NiSi in #59, (001) slab, 18.7 Å film by rVV10 → DOS within ~0.2 eV of EF 0.360 states/eV per atom
PdPb2 in #140 by RPBE → DOS within ~0.4 eV of EF 0.504 states/eV per atom
TiPdSi2 in #26, (110) slab, 8.8 Å film by PBEsol → average nearest-neighbor distance ⟨dNN⟩ 2.457 Å, slab thickness d between the centres of the outermost atoms 6.980 Å, shortest nearest-neighbor distance 2.375 Å
CdHgZnTe3 in #156 by PBE+D3(BJ) → computed band gap 0.16 eV
Cd3F2Br4 in I4/mmm, (100) surface, 11.9 Å film by PBEsol → IP 6.89 eV
Th2Cu in I4/mcm, (101) surface, 11.1 Å film by r2SCAN → work function 3.15 eV
SnGeO4 in #31, Bi-for-Sn substitution (Bi_Sn), 1 in 4 by PBE (remark: doubtful) → total spin moment per cell 0.125 Bohr magnetons, maximum local spin moment 0.026 Bohr magnetons
TiSi in #65, (100) slab, 7.3 Å film by RPBE (remark: doubtful: it includes the strain energy of another functional's geometry) → surface energy 1.38 J/m^2
PdSe2 in Pbca, neutral Se interstitial, 24-atom cell by rVV10 → DOS within ~0.4 eV of EF 0.550 states/eV per atom
NiCu5 in #65, (010) slab, 15.9 Å film by PBEsol → work function 4.76 eV
Si7Sb in #160, close pair by PBEsol (remark: doubtful) → pairwise interaction energy ΔE_int (positive = repulsive) 0.245 eV
rutile-type MoO2, (001) slab, 4.0 Å film by r2SCAN (remark: doubtful) → work function 3.40 eV; vs measured: MoO2 (P21/c): work function = 5.9 eV (photoemission spectroscopy)
W2MoCrN4 in #8, neutral vacancy on the W sublattice (V_W) (site 2 of 2), 24-atom cell, from the pure elements by PBE (remark: doubtful: it includes the strain energy of another functional's geometry) → defect formation energy -1.21 eV
As2Te3, neutral Te on the As site (Te_As) in a sheet, 30-atom cell by LDA (remark: doubtful) → electron affinity χ 4.22 eV
BaAg2SnSe4 in #23 by PBEsol (remark: doubtful: the gap is so narrow that the bands may be crossed or inverted) → computed band gap 0.13 eV; vs measured: band gap = 1.42 eV (orthorhombic)
Ni2MnIn in Fm-3m by PW91 → DOS within ~0.2 eV of EF 0.688 states/eV per atom, Fermi velocity averaged over the Fermi surface 4.660 10⁵ m/s, spin polarisation in the vicinity of the Fermi level -34.50 %, maximum local spin moment 3.495 Bohr magnetons; vs measured: ordered moment = 3.7 μB (for Mn, 15 K, XMCD)
SnCSi in #156, Al-for-Sn substitution (Al_Sn) (4-fold site), 1 in 8 by PBEsol → substitution energy -1.26 eV
BiSb3Te6 in #1, Cl-for-Te substitution (Cl_Te) (site 3 of 6), 1 in 18 by PET-OMat-S+D3(BJ) (machine-learned potential) → substitution energy -1.13 eV
K3TaSb2O9 in P-3m1, neutral O vacancy (next to 1 Sb and 1 Ta), 30-atom cell by HSE06@PBE → computed largest energy gap near the Fermi level 1.825 eV, computed electronic gap between occupied and empty levels 1.825 eV
CrCl3 in C2/m, sheet, 2 layers by vdW-DF → cleaving energy 0.30 J/m^2
Pt in #225, neutral vacancy (V_Pt), 27-atom cell, from the pure elements by PET-MAD-S 1.6 (machine-learned potential) → defect formation energy 0.60 eV; vs measured: Pt (fcc, Fm-3m): vacancy formation energy = 1.5 eV
IrNiSi in #189 by r2SCAN → DOS within ~0.4 eV of EF 0.507 states/eV per atom
NiSi2 in #225, neutral vacancy on the Si sublattice (V_Si), 24-atom cell, Ni-rich by SevenNet-l3i5 (machine-learned potential) → defect formation energy -0.14 eV
YAlO3 in R-3c, (11-20) surface, 10.6 Å film by r2SCAN → IP 6.79 eV